Relaxed structures from a DFT study of B on Mo's site in MoO3 (Pnma)

They can include metastable forms and reference structures, such as a clean host or a free molecule. Learned potentials proposed many of the starting structures, and made any amorphous part.

A periodic cell (BMo63O192, atomic moments summing to 0.8 μB), relaxed in r2SCAN+rVV10 with forces of up to 0.18 eV/Å left:
256
Lattice="0 0 -15.6142 13.7642 0 -7.8071 0 -14.7136 -7.8071" pbc="T T T"
Mo 12.327 -11.969 -27.654
O 10.673 -11.967 -27.458
O 8.087 -13.798 -27.397
O 12.854 -10.132 -27.357
O 12.892 -13.791 -27.329
Mo 8.331 -13.801 -25.676
Mo 8.328 -10.122 -25.681
O 9.99 -13.811 -25.528
O 12.552 -11.964 -25.462
O 9.985 -10.125 -25.519
O 12.537 -8.308 -25.471
O 5.982 -13.797 -25.371
O 7.8 -11.959 -25.371
Mo 12.327 -11.966 -23.739
Mo 12.309 -8.303 -23.743
Mo 12.272 -4.645 -23.743
O 10.669 -11.973 -23.569
O 10.652 -8.302 -23.576
O 10.613 -4.7 -23.586
O 8.115 -13.799 -23.5
O 8.102 -10.118 -23.505
O 8.104 -6.448 -23.504
O 12.877 -13.796 -23.419
O 12.857 -10.136 -23.42
O 12.836 -6.48 -23.429
O 12.689 -2.816 -23.428
O 5.684 -11.967 -23.34
O 1.765 -13.814 -22.638
Mo 8.332 -13.799 -21.772
Mo 8.328 -10.12 -21.779
Mo 8.322 -6.444 -21.777
Mo 8.33 -2.759 -21.78
O 9.99 -2.753 -21.656
O 9.989 -13.805 -21.603
O 9.985 -10.12 -21.617
O 12.522 -8.291 -21.558
O 9.977 -6.456 -21.601
O 12.522 -4.629 -21.558
O 12.644 -0.875 -21.555
O 5.987 -13.797 -21.466
O 1.077 -13.633 -21.512
O 7.801 -11.958 -21.469
O 12.556 -11.981 -21.549
O 5.967 -10.123 -21.473
O 7.789 -8.284 -21.468
O 5.966 -6.443 -21.469
O 7.798 -4.6 -21.473
O 3.788 -11.998 -21.376
O 1.204 -10.16 -21.421
O 3.777 -8.292 -21.34
Mo 5.44 -11.963 -21.167
Mo 5.434 -8.284 -21.166
Mo 12.305 -11.957 -19.829
Mo 12.305 -8.278 -19.833
Mo 12.32 -4.597 -19.833
Mo 12.357 -0.921 -19.846
O 10.646 -11.961 -19.695
O 10.649 -8.288 -19.661
O 10.663 -4.583 -19.658
O 10.695 -0.926 -19.715
O 8.091 -13.796 -19.599
O 8.109 -10.12 -19.597
O 8.092 -6.439 -19.6
O 8.111 -2.761 -19.603
O 12.869 -13.788 -19.473
O 0.918 -11.972 -19.534
O 12.849 -10.123 -19.534
O 0.907 -8.298 -19.54
O 12.836 -6.444 -19.52
O 12.863 -2.758 -19.537
O 3.126 -13.784 -19.41
O 5.638 -11.954 -19.438
O 3.099 -10.131 -19.404
O 5.652 -8.285 -19.439
O 3.103 -6.455 -19.388
O 5.654 -4.601 -19.438
Mo 1.475 -13.798 -19.188
Mo 1.443 -10.131 -19.227
Mo 1.445 -6.457 -19.226
Mo 8.329 -13.797 -17.874
Mo 8.323 -10.12 -17.87
Mo 8.319 -6.436 -17.875
Mo 8.327 -2.759 -17.875
O 9.986 -13.802 -17.738
O 12.452 -11.906 -17.659
O 9.98 -10.13 -17.69
O 9.976 -6.423 -17.717
O 9.983 -2.748 -17.707
O 12.554 -0.911 -17.655
O 5.965 -13.794 -17.562
O 7.792 -11.959 -17.566
O 5.969 -10.12 -17.565
O 7.794 -8.279 -17.567
O 12.514 -8.273 -17.648
O 5.965 -6.441 -17.567
O 7.787 -4.596 -17.569
O 12.537 -4.587 -17.647
O 5.95 -2.755 -17.562
O 7.793 -0.925 -17.563
O 1.283 -13.792 -17.468
O 1.23 -10.139 -17.498
O 1.216 -6.464 -17.503
O 1.259 -2.881 -17.519
O 3.773 -11.959 -17.417
O 3.776 -8.287 -17.428
O 3.773 -4.612 -17.429
O 3.774 -0.856 -17.392
Mo 5.431 -11.958 -17.257
Mo 5.433 -8.28 -17.26
Mo 5.428 -4.601 -17.259
Mo 5.432 -0.917 -17.252
Mo 12.282 -11.9 -15.928
Mo 12.271 -8.236 -15.926
Mo 12.315 -4.58 -15.924
Mo 12.334 -0.914 -15.929
O 13.177 -13.716 -15.762
O 10.614 -8.215 -15.769
O 10.658 -4.582 -15.758
O 10.678 -0.913 -15.755
O 8.128 -13.8 -15.693
O 10.637 -12.073 -15.721
O 8.092 -10.119 -15.695
O 8.101 -6.434 -15.695
O 8.102 -2.762 -15.694
O 0.841 -1.165 -15.674
O 0.919 -11.969 -15.596
O 12.741 -10.089 -15.609
O 0.905 -8.298 -15.611
O 12.843 -6.422 -15.619
O 0.865 -4.639 -15.62
O 12.862 -2.748 -15.613
O 5.654 -11.957 -15.53
O 3.103 -10.117 -15.472
O 5.654 -8.28 -15.534
O 3.085 -6.431 -15.48
O 5.651 -4.604 -15.533
O 3.136 -2.747 -15.473
O 5.67 -0.91 -15.529
O 3.104 -13.792 -15.425
Mo 1.445 -10.118 -15.308
Mo 1.428 -6.433 -15.305
Mo 1.472 -2.785 -15.281
Mo 1.45 -13.794 -15.239
Mo 8.318 -13.796 -13.961
Mo 8.322 -10.119 -13.97
Mo 8.321 -6.436 -13.968
Mo 8.329 -2.76 -13.969
O 9.966 -13.779 -13.75
O 12.512 -11.984 -13.773
O 9.981 -10.126 -13.816
O 12.52 -8.271 -13.758
O 9.978 -6.429 -13.796
O 9.987 -2.756 -13.808
O 5.965 -13.797 -13.658
O 7.781 -11.954 -13.662
O 5.961 -10.118 -13.659
O 7.793 -8.28 -13.665
O 5.967 -6.44 -13.661
O 7.792 -4.597 -13.66
O 12.54 -4.596 -13.749
O 5.961 -2.759 -13.661
O 7.8 -0.924 -13.659
O 12.569 -0.898 -13.734
O 1.222 -10.152 -13.576
O 1.214 -6.442 -13.576
O 1.248 -13.792 -13.503
O 3.775 -11.962 -13.509
O 3.774 -8.276 -13.522
O 3.775 -4.611 -13.51
O 1.242 -2.827 -13.523
O 3.782 -0.876 -13.541
Mo 5.433 -11.956 -13.351
Mo 5.431 -8.276 -13.357
Mo 5.432 -4.598 -13.355
Mo 5.434 -0.919 -13.356
Mo 12.311 -8.286 -12.029
Mo 12.321 -4.602 -12.022
Mo 12.334 -0.921 -12.01
O 10.655 -8.292 -11.86
O 10.664 -4.583 -11.854
O 10.678 -0.931 -11.853
O 8.102 -10.121 -11.793
O 8.091 -6.441 -11.794
O 8.126 -2.76 -11.784
O 0.903 -8.276 -11.747
O 12.843 -6.449 -11.727
O 0.913 -4.613 -11.672
O 12.877 -2.76 -11.724
O 0.956 -0.898 -11.738
O 0.915 -11.981 -11.631
O 5.653 -11.959 -11.623
O 3.107 -10.116 -11.569
O 5.655 -8.282 -11.63
O 3.103 -6.443 -11.565
O 5.663 -4.6 -11.629
O 3.14 -2.761 -11.559
O 5.649 -0.923 -11.628
O 3.082 -13.782 -11.516
Mo 1.447 -10.095 -11.428
Mo 1.445 -6.437 -11.408
Mo 1.479 -2.759 -11.438
Mo 1.438 -13.786 -11.304
Mo 8.323 -6.444 -10.069
Mo 8.331 -2.757 -10.055
O 9.981 -6.466 -9.921
O 12.52 -4.63 -9.854
O 9.986 -2.73 -9.856
O 12.602 -0.948 -9.866
O 5.958 -10.126 -9.757
O 7.787 -8.285 -9.764
O 5.968 -6.441 -9.759
O 7.804 -4.601 -9.758
O 5.967 -2.76 -9.759
O 7.789 -0.919 -9.759
O 1.21 -10.039 -9.712
O 1.214 -6.474 -9.679
O 1.225 -2.734 -9.703
O 3.781 -12.009 -9.576
O 3.778 -8.281 -9.618
O 3.781 -4.605 -9.615
O 3.776 -0.907 -9.611
O 1.313 -13.699 -9.481
Mo 5.435 -8.28 -9.455
Mo 5.438 -4.6 -9.454
Mo 5.433 -0.92 -9.451
Mo 5.443 -11.965 -9.447
B 0.861 -13.307 -8.156
Mo 12.497 -0.948 -8.131
O 0.804 -11.875 -7.982
O 8.077 -2.756 -7.888
O 10.862 -0.684 -7.879
O 0.888 -8.287 -7.802
O 0.922 -4.596 -7.815
O 0.925 -0.906 -7.791
O 3.083 -10.138 -7.691
O 5.659 -8.281 -7.729
O 3.101 -6.453 -7.675
O 5.662 -4.602 -7.727
O 3.113 -2.759 -7.678
O 5.656 -0.921 -7.723
Mo 1.427 -10.121 -7.533
Mo 1.443 -6.446 -7.516
Mo 1.456 -2.758 -7.52
O 5.959 -2.762 -5.851
O 7.79 -0.925 -5.851
O 1.217 -6.456 -5.792
O 1.232 -2.733 -5.789
O 3.777 -4.606 -5.721
O 3.774 -0.911 -5.704
Mo 5.434 -4.604 -5.55
Mo 5.433 -0.925 -5.544
O 0.921 -4.623 -3.946
O 3.124 -2.765 -3.777
O 0.947 -0.886 -3.796
O 5.651 -0.92 -3.816
Mo 1.467 -2.79 -3.613

A periodic cell (BMo63O192, charge +2, atomic moments summing to 0.8 μB), relaxed in r2SCAN+rVV10 with forces of up to 0.17 eV/Å left:
256
Lattice="0 0 -15.6142 13.7642 0 -7.8071 0 -14.7136 -7.8071" pbc="T T T"
Mo 12.284 -11.928 -27.542
O 8.109 -13.801 -27.387
O 10.627 -11.92 -27.428
O 12.853 -10.112 -27.269
O 12.813 -13.788 -27.238
Mo 8.341 -13.802 -25.666
Mo 8.341 -10.106 -25.66
O 10.004 -13.833 -25.511
O 9.998 -10.1 -25.485
O 6.013 -13.791 -25.373
O 7.82 -11.955 -25.365
O 12.533 -11.948 -25.403
O 12.535 -8.284 -25.404
Mo 12.289 -11.965 -23.673
Mo 12.307 -8.305 -23.679
Mo 12.262 -4.663 -23.689
O 8.128 -13.793 -23.487
O 10.635 -11.963 -23.527
O 8.116 -10.114 -23.48
O 10.653 -8.293 -23.514
O 8.107 -6.438 -23.477
O 10.607 -4.678 -23.542
O 12.837 -13.813 -23.431
O 12.844 -10.14 -23.37
O 12.833 -6.464 -23.359
O 12.723 -2.788 -23.385
O 5.673 -11.962 -23.347
B 0.12 -14.691 -22.19
Mo 8.331 -13.792 -21.759
Mo 8.328 -10.114 -21.753
Mo 8.317 -6.44 -21.751
Mo 8.318 -2.769 -21.76
O 9.99 -13.782 -21.58
O 9.985 -10.125 -21.575
O 9.974 -6.446 -21.569
O 9.977 -2.798 -21.597
O 5.991 -13.791 -21.465
O 7.792 -11.954 -21.454
O 12.511 -11.962 -21.49
O 5.966 -10.115 -21.461
O 12.541 -8.319 -21.488
O 12.513 -4.606 -21.509
O 1.008 -13.952 -21.411
O 3.789 -11.995 -21.387
O 7.787 -8.278 -21.446
O 5.955 -6.434 -21.445
O 7.78 -4.601 -21.447
O 12.836 -0.758 -21.447
O 1.238 -10.077 -21.327
O 3.772 -8.277 -21.31
Mo 5.444 -11.956 -21.171
Mo 5.432 -8.276 -21.143
Mo 12.305 -11.954 -19.758
Mo 12.312 -8.296 -19.764
Mo 12.311 -4.623 -19.78
O 10.691 -0.969 -19.743
Mo 1.455 -13.778 -19.607
O 3.108 -13.775 -19.581
O 8.107 -13.793 -19.581
O 10.655 -11.959 -19.563
O 8.114 -10.115 -19.573
O 10.658 -8.293 -19.606
O 8.095 -6.436 -19.573
O 10.66 -4.613 -19.603
O 8.1 -2.757 -19.581
Mo 12.338 -0.921 -19.627
O 12.866 -13.809 -19.543
O 0.951 -11.962 -19.511
O 0.918 -8.257 -19.451
O 12.84 -6.453 -19.474
O 12.841 -2.749 -19.501
O 5.637 -11.952 -19.443
O 12.852 -10.148 -19.418
O 5.651 -8.277 -19.418
O 5.651 -4.588 -19.412
O 3.12 -10.09 -19.337
O 3.099 -6.417 -19.318
Mo 1.466 -10.084 -19.174
Mo 1.445 -6.412 -19.158
Mo 8.324 -13.795 -17.856
Mo 8.322 -2.762 -17.856
Mo 8.325 -10.115 -17.846
Mo 8.317 -6.437 -17.848
O 9.982 -13.813 -17.683
O 9.982 -10.129 -17.658
O 9.976 -6.438 -17.679
O 9.983 -2.743 -17.693
O 1.255 -13.786 -17.615
O 5.968 -13.792 -17.564
O 7.787 -11.956 -17.552
O 5.967 -10.112 -17.555
O 12.551 -8.286 -17.591
O 12.551 -4.584 -17.605
O 7.798 -0.922 -17.552
O 12.499 -0.93 -17.627
O 12.609 -12.118 -17.536
O 3.777 -11.95 -17.453
O 1.223 -10.139 -17.451
O 7.79 -8.275 -17.544
O 5.954 -6.43 -17.544
O 7.785 -4.593 -17.547
O 5.944 -2.743 -17.548
O 3.771 -8.273 -17.392
O 1.208 -6.42 -17.433
O 3.764 -4.579 -17.384
O 1.148 -2.677 -17.398
O 3.777 -0.805 -17.363
Mo 5.435 -11.949 -17.263
Mo 5.431 -8.271 -17.238
Mo 5.424 -4.588 -17.236
Mo 5.439 -0.9 -17.248
Mo 12.316 -8.287 -15.867
Mo 12.315 -4.606 -15.88
Mo 1.483 -13.791 -15.848
Mo 12.383 -12.009 -15.812
Mo 12.287 -0.934 -15.848
O 8.114 -13.793 -15.678
O 10.726 -12.028 -15.675
O 8.097 -10.118 -15.675
O 10.662 -8.277 -15.716
O 8.098 -6.433 -15.673
O 10.659 -4.603 -15.729
O 8.103 -2.759 -15.679
O 10.636 -0.933 -15.702
O 3.127 -13.785 -15.648
O 0.916 -11.979 -15.599
O 12.841 -10.155 -15.578
O 0.914 -8.289 -15.555
O 12.842 -6.436 -15.569
O 0.873 -4.585 -15.557
O 12.844 -2.743 -15.581
O 5.643 -11.956 -15.535
O 5.658 -8.275 -15.514
O 5.656 -4.592 -15.514
O 5.686 -0.903 -15.528
O 12.918 -13.924 -15.361
O 3.094 -10.12 -15.427
O 3.088 -6.423 -15.427
O 3.029 -2.692 -15.429
O 0.698 -0.917 -15.356
Mo 1.439 -10.121 -15.258
Mo 1.434 -6.428 -15.259
Mo 1.382 -2.747 -15.218
Mo 8.324 -13.796 -13.952
Mo 8.326 -10.116 -13.951
Mo 8.322 -2.765 -13.954
Mo 8.321 -6.438 -13.948
O 9.979 -13.788 -13.76
O 9.985 -10.12 -13.793
O 9.98 -6.434 -13.781
O 9.982 -2.769 -13.785
O 1.281 -13.807 -13.743
O 5.977 -13.797 -13.659
O 12.573 -11.973 -13.651
O 5.964 -10.115 -13.652
O 12.556 -8.291 -13.701
O 12.538 -4.574 -13.701
O 5.969 -2.755 -13.652
O 12.539 -0.918 -13.744
O 7.79 -11.955 -13.648
O 7.794 -8.277 -13.644
O 5.96 -6.435 -13.642
O 7.788 -4.598 -13.642
O 3.791 -0.887 -13.564
O 7.802 -0.919 -13.65
O 3.78 -11.979 -13.521
O 1.208 -10.179 -13.53
O 3.773 -8.277 -13.496
O 1.211 -6.434 -13.533
O 3.772 -4.587 -13.502
O 1.205 -2.779 -13.489
Mo 5.441 -11.955 -13.36
Mo 5.446 -0.916 -13.359
Mo 5.432 -8.275 -13.337
Mo 5.431 -4.596 -13.336
Mo 1.412 -13.793 -12.023
Mo 12.317 -8.269 -11.974
Mo 12.303 -4.594 -11.978
Mo 12.272 -0.924 -12.012
O 10.618 -0.917 -11.876
O 8.121 -10.11 -11.771
O 10.662 -8.273 -11.826
O 8.1 -6.437 -11.771
O 10.648 -4.595 -11.825
O 8.107 -2.759 -11.772
O 0.923 -8.294 -11.662
O 12.845 -6.427 -11.678
O 0.907 -4.605 -11.655
O 12.825 -2.732 -11.664
O 3.03 -13.804 -11.633
O 0.904 -12.012 -11.603
O 5.679 -11.957 -11.638
O 5.659 -8.277 -11.612
O 5.652 -4.596 -11.611
O 0.944 -0.924 -11.596
O 5.646 -0.918 -11.632
O 3.107 -10.128 -11.545
O 3.104 -6.434 -11.524
O 3.124 -2.777 -11.521
Mo 1.457 -10.118 -11.355
Mo 1.45 -6.44 -11.354
Mo 1.473 -2.777 -11.336
Mo 8.326 -6.438 -10.047
Mo 8.321 -2.76 -10.047
O 9.985 -6.45 -9.885
O 9.981 -2.749 -9.869
O 12.511 -4.618 -9.796
O 12.426 -0.864 -9.846
O 3.831 -11.977 -9.664
O 5.992 -10.111 -9.75
O 7.798 -8.274 -9.737
O 5.966 -6.435 -9.738
O 7.795 -4.598 -9.74
O 5.968 -2.759 -9.748
O 7.783 -0.921 -9.746
O 1.25 -10.129 -9.63
O 3.781 -8.284 -9.592
O 1.226 -6.428 -9.627
O 3.775 -4.597 -9.584
O 1.239 -2.781 -9.612
O 3.777 -0.918 -9.642
Mo 5.487 -11.95 -9.461
Mo 5.435 -0.919 -9.454
Mo 5.44 -8.273 -9.434
Mo 5.434 -4.596 -9.428
O 1.367 -13.716 -9.273
O 1.938 -13.004 -8.469
Mo 12.23 -1.013 -8.141
O 8.094 -2.762 -7.87
O 10.594 -0.917 -7.853
O 0.917 -8.265 -7.768
O 0.928 -0.9 -7.812
O 0.877 -11.903 -7.706
O 5.661 -8.277 -7.71
O 0.913 -4.577 -7.726
O 5.655 -4.594 -7.703
O 5.645 -0.918 -7.728
O 3.128 -10.152 -7.634
O 3.103 -6.424 -7.612
O 3.107 -2.753 -7.604
Mo 1.476 -10.078 -7.442
Mo 1.449 -6.42 -7.446
Mo 1.456 -2.745 -7.433
O 5.959 -2.755 -5.838
O 7.793 -0.924 -5.841
O 1.222 -6.428 -5.719
O 3.766 -4.579 -5.673
O 1.218 -2.679 -5.704
O 3.772 -0.899 -5.727
Mo 5.426 -4.594 -5.522
Mo 5.431 -0.916 -5.543
O 0.909 -4.557 -3.832
O 0.875 -0.852 -3.779
O 5.63 -0.913 -3.814
O 3.07 -2.71 -3.653
Mo 1.416 -2.728 -3.506

A periodic cell (BMo31O96, charge -1), relaxed in r2SCAN+rVV10 with forces of up to 0.48 eV/Å left:
128
Lattice="0 7.3568 -7.8071 0 -7.3568 -7.8071 -13.7642 0 0" pbc="T T T"
Mo -5.434 0.917 -13.955
O -5.957 -0.93 -13.655
O -1.109 -0.906 -13.729
O -7.777 0.915 -13.67
O -3.79 0.931 -13.725
O -9.973 -0.916 -13.573
O -12.557 1.033 -13.568
Mo -8.327 -0.926 -13.371
Mo -1.41 -0.919 -12.027
Mo -1.422 2.757 -12.025
O -3.077 -0.942 -11.914
O -3.084 2.791 -11.858
O -5.629 -2.77 -11.792
O -5.705 0.92 -11.786
O -0.918 -2.782 -11.727
O -12.826 -0.959 -11.736
O -10.567 0.901 -11.683
O -0.921 0.924 -11.734
O -12.868 2.813 -11.719
O -10.612 -2.756 -11.561
O -8.115 -0.927 -11.64
Mo -12.232 0.928 -11.609
O -8.118 2.758 -11.641
Mo -12.279 -2.736 -11.457
Mo -5.423 -2.763 -10.063
Mo -5.438 0.916 -10.067
Mo -5.424 4.598 -10.054
O -3.779 0.905 -9.951
O -3.769 -2.765 -9.871
O -1.254 -0.933 -9.855
O -1.259 2.751 -9.858
O -3.771 4.622 -9.851
O -5.947 -4.601 -9.758
O -1.298 -4.575 -9.833
O -7.799 -2.77 -9.77
O -5.964 -0.928 -9.767
O -12.488 0.923 -9.838
O -7.798 0.916 -9.762
O -5.958 2.759 -9.756
O -7.806 4.599 -9.769
O -12.544 -2.745 -9.723
O -12.491 4.532 -9.696
O -9.976 -4.664 -9.572
O -9.987 -0.922 -9.623
O -9.988 2.753 -9.635
Mo -8.316 -4.609 -9.456
Mo -8.334 -0.923 -9.466
Mo -8.337 2.755 -9.463
Mo -1.439 -4.564 -8.104
Mo -1.479 -0.895 -8.132
Mo -1.485 2.735 -8.137
Mo -1.243 6.433 -8.11
B -12.819 -5.964 -8.035
O -3.139 -0.858 -7.957
O -3.146 2.655 -7.956
O -5.615 -6.448 -7.882
O -0.556 -6.371 -7.884
O -3.086 -4.75 -7.873
O -12.96 -4.515 -7.914
O -5.669 -2.76 -7.887
O -12.882 -0.929 -7.864
O -5.644 0.907 -7.889
O -5.684 4.601 -7.889
O -1.024 -2.738 -7.792
O -0.92 0.901 -7.83
O -12.915 2.72 -7.848
O -1.082 4.545 -7.803
O -12.929 6.17 -7.824
O -2.883 6.681 -7.841
O -8.054 -4.604 -7.735
O -10.663 -2.776 -7.698
O -8.096 -0.927 -7.739
O -10.671 0.926 -7.721
O -8.106 2.755 -7.735
O -10.621 4.582 -7.667
O -8.063 6.438 -7.733
Mo -12.323 -2.753 -7.548
Mo -12.334 0.917 -7.542
Mo -12.289 4.554 -7.477
O -11.91 -6.461 -7.005
Mo -5.427 -2.76 -6.163
Mo -5.43 0.914 -6.159
Mo -5.423 4.596 -6.167
O -3.768 -2.754 -6.021
O -3.777 0.902 -5.974
O -3.764 4.601 -6.048
O -5.963 -4.594 -5.855
O -1.209 -4.602 -5.943
O -7.795 -2.757 -5.857
O -1.224 -0.882 -5.936
O -7.782 0.914 -5.865
O -1.23 2.705 -5.937
O -5.952 2.756 -5.862
O -7.798 4.587 -5.856
O -9.969 -4.611 -5.779
O -12.553 -2.698 -5.816
O -5.963 -0.925 -5.85
O -12.517 0.905 -5.805
O -9.985 -0.899 -5.729
O -9.984 2.719 -5.706
O -12.522 4.434 -5.715
Mo -8.323 -4.604 -5.564
Mo -8.332 -0.922 -5.558
Mo -8.33 2.75 -5.557
Mo -1.431 -0.913 -4.21
Mo -1.448 2.758 -4.218
O -3.111 2.756 -4.059
O -5.629 -2.765 -3.977
O -3.09 -0.924 -4.028
O -5.664 0.917 -3.982
O -0.9 -2.737 -3.921
O -10.646 -2.756 -3.802
O -12.855 -0.863 -3.798
O -8.115 -0.914 -3.827
O -0.898 0.922 -3.848
O -12.871 2.697 -3.8
O -8.097 2.745 -3.827
O -10.709 0.928 -3.712
Mo -12.307 -2.774 -3.606
Mo -12.346 0.933 -3.437
Mo -5.419 0.914 -2.258
O -3.763 0.906 -2.117
O -5.961 -0.923 -1.957
O -1.167 -0.928 -2.036
O -7.771 0.915 -1.953
O -9.985 -0.857 -1.77
Mo -8.328 -0.919 -1.646
O -12.422 1.016 -1.616

A periodic cell (BMo31O96, charge -1), relaxed in r2SCAN+rVV10 with forces of up to 0.43 eV/Å left:
128
Lattice="0 7.3568 -7.8071 0 -7.3568 -7.8071 -13.7642 0 0" pbc="T T T"
Mo -5.412 0.913 -13.968
O -3.756 0.918 -13.822
O -1.217 -0.951 -13.743
O -5.936 -0.928 -13.661
O -7.769 0.916 -13.657
O -9.957 -0.921 -13.567
O -12.435 1.249 -13.643
Mo -8.311 -0.925 -13.367
Mo -1.434 -0.914 -12.028
Mo -1.426 2.76 -12.03
O -3.096 -0.904 -11.866
O -3.087 2.757 -11.86
O -5.674 -2.768 -11.792
O -12.789 -0.918 -11.832
O -5.654 0.92 -11.798
O -0.904 0.924 -11.795
O -0.916 -2.767 -11.723
O -10.523 0.886 -11.67
O -12.861 2.807 -11.733
O -10.605 -2.745 -11.57
O -8.104 -0.936 -11.636
Mo -12.192 0.94 -11.617
O -8.115 2.77 -11.636
Mo -12.272 -2.707 -11.483
Mo -5.421 -2.756 -10.069
Mo -5.432 0.916 -10.069
Mo -5.417 4.59 -10.063
O -3.764 -2.728 -9.936
O -1.212 -0.911 -9.863
O -12.469 0.92 -9.874
O -3.778 0.901 -9.911
O -1.243 2.708 -9.874
O -3.761 4.578 -9.924
O -5.938 -4.597 -9.76
O -1.268 -4.565 -9.82
O -7.805 -2.769 -9.757
O -12.554 -2.704 -9.754
O -5.97 -0.922 -9.77
O -7.8 0.919 -9.773
O -5.962 2.754 -9.761
O -7.806 4.602 -9.755
O -12.535 4.533 -9.687
O -9.986 -0.916 -9.612
O -9.987 2.761 -9.617
O -9.963 -4.687 -9.549
Mo -8.298 -4.609 -9.453
Mo -8.332 -0.919 -9.464
Mo -8.335 2.758 -9.458
B -12.311 -5.805 -8.123
Mo -1.506 -4.6 -8.095
Mo -1.427 -0.924 -8.134
Mo -1.464 2.723 -8.144
Mo -1.4 6.434 -8.103
O -3.126 2.672 -7.955
O -5.658 -6.444 -7.884
O -12.919 -4.573 -7.922
O -3.167 -4.49 -7.937
O -5.631 -2.75 -7.889
O -3.088 -0.923 -7.949
O -5.659 0.908 -7.891
O -5.632 4.588 -7.889
O -3.064 6.299 -7.905
O -1.134 -6.422 -7.832
O -0.9 -2.737 -7.8
O -12.842 -0.907 -7.849
O -0.88 0.885 -7.809
O -12.885 2.707 -7.834
O -1.005 4.487 -7.796
O -13.036 6.228 -7.799
O -8.027 -4.613 -7.735
O -10.696 -2.803 -7.73
O -8.089 -0.918 -7.738
O -10.673 0.936 -7.696
O -8.095 2.751 -7.733
O -10.708 4.681 -7.69
O -8.056 6.45 -7.732
Mo -12.353 -2.74 -7.539
Mo -12.331 0.94 -7.485
Mo -12.376 4.618 -7.482
O -11.747 -6.481 -7.043
Mo -5.422 -2.755 -6.158
Mo -5.427 0.914 -6.164
Mo -5.418 4.585 -6.159
O -1.232 -4.549 -5.954
O -3.77 -2.727 -5.966
O -3.773 0.904 -6.001
O -3.768 4.55 -5.969
O -5.942 -4.598 -5.858
O -7.774 -2.759 -5.868
O -1.192 -0.882 -5.907
O -7.795 0.915 -5.853
O -5.964 2.748 -5.857
O -1.226 2.683 -5.904
O -7.779 4.591 -5.868
O -9.945 -4.59 -5.791
O -12.538 -2.698 -5.809
O -5.968 -0.919 -5.849
O -9.977 -0.93 -5.734
O -12.499 0.911 -5.742
O -9.978 2.758 -5.729
O -12.558 4.436 -5.712
Mo -8.3 -4.602 -5.56
Mo -8.322 -0.926 -5.559
Mo -8.324 2.758 -5.558
Mo -1.432 -0.903 -4.185
Mo -1.443 2.758 -4.187
O -5.668 -2.764 -3.98
O -3.094 -0.888 -4.037
O -5.627 0.915 -3.978
O -3.104 2.728 -4.026
O -0.895 -2.737 -3.911
O -10.653 -2.76 -3.767
O -12.823 -0.856 -3.767
O -8.108 -0.924 -3.829
O -10.668 0.946 -3.765
O -0.863 0.923 -3.818
O -12.835 2.704 -3.782
O -8.109 2.756 -3.826
Mo -12.317 -2.777 -3.591
Mo -12.303 0.944 -3.488
Mo -5.411 0.914 -2.25
O -3.758 0.905 -2.056
O -5.947 -0.927 -1.954
O -1.214 -0.948 -2.029
O -7.749 0.917 -1.967
O -9.967 -0.829 -1.781
Mo -8.311 -0.915 -1.647
O -12.284 1.039 -1.615
